Task: estimate the PBE result for L12 Sn₃La (Pm-3m).
Answer: polycrystalline longitudinal elastic wave velocity vl 3.509 km s⁻¹, transverse acoustic velocity vT in polycrystalline form 1.924 km s⁻¹ and Debye temperature derived from elastic moduli 210.3 K
Experimentally, Sn3La (Pm-3m) has a Debye temperature of 205 K (calorimetric, experimental value quoted from Bucher et al.).

Q: What does LDA give for triclinic ordered PdAs₀.₅P₁.₅ (P1)?
A: The polycrystalline longitudinal elastic wave velocity vl is 5.647 km s⁻¹, the transverse acoustic velocity vT in polycrystalline form is 3.087 km s⁻¹ and the Debye temperature derived from elastic moduli is 400.6 K.

Q: What does PET-OMat-S (machine-learned potential) give for monoclinic Sn₂GeCSi₈ (Cm)?
A: The polycrystalline longitudinal elastic wave velocity vl is 5.944 km s⁻¹, the transverse acoustic velocity vT in polycrystalline form is 3.405 km s⁻¹ and the Debye temperature derived from elastic moduli is 400.2 K.

Q: What does PET-MAD-S 1.6 (machine-learned potential) give for cubic CdTe?
A: The polycrystalline longitudinal elastic wave velocity vl is 2.946 km s⁻¹, the transverse acoustic velocity vT in polycrystalline form is 1.272 km s⁻¹ and the Debye temperature derived from elastic moduli is 130.5 K.
Experimentally, it has a longitudinal speed of sound of 3.35 km/s (zincblende), a transverse speed of sound of 1.7 km/s (zincblende, 300 K) and a Debye temperature of 158 K (sphalerite, best fit to thermal property data).

Q: What does PBE give for Cu3AgBr4 (P-43m)?
A: The polycrystalline longitudinal elastic wave velocity vl is 3.181 km s⁻¹, the transverse acoustic velocity vT in polycrystalline form is 1.353 km s⁻¹ and the Debye temperature derived from elastic moduli is 155.2 K.

Q: What does PBE give for galena (PbS) (Fm-3m)?
A: The polycrystalline longitudinal elastic wave velocity vl is 3.548 km s⁻¹, the transverse acoustic velocity vT in polycrystalline form is 2.015 km s⁻¹ and the Debye temperature derived from elastic moduli is 221.8 K.
Measurements on it find a longitudinal speed of sound of 3.65 km/s (from the elastic moduli and density), a transverse speed of sound of 1910 m/s, or 1.91 km/s (NaCl type) and a Debye temperature of 229 K (rock salt, 300 K).

Task: estimate the optB88-vdW result for cubic GaAs.
Answer: polycrystalline longitudinal elastic wave velocity vl 4.703 km s⁻¹, transverse acoustic velocity vT in polycrystalline form 2.796 km s⁻¹ and Debye temperature derived from elastic moduli 318.7 K
As measured, it has a longitudinal speed of sound of 5.15 km/s (acoustic velocity for backward Brillouin scattering), a transverse speed of sound of 3.35 km/s (300 K) and a Debye temperature of 344 K (0 K).

Q: What does SevenNet-l3i5 (machine-learned potential) give for fcc Pt?
A: The polycrystalline longitudinal elastic wave velocity vl is 3.963 km s⁻¹, the transverse acoustic velocity vT in polycrystalline form is 1.660 km s⁻¹ and the Debye temperature derived from elastic moduli is 223.1 K.
Measurements on it find a longitudinal speed of sound of 4.08 km/s (ultrasonic), a transverse speed of sound of 1.67 km/s (298 K) and a Debye temperature of 225 K.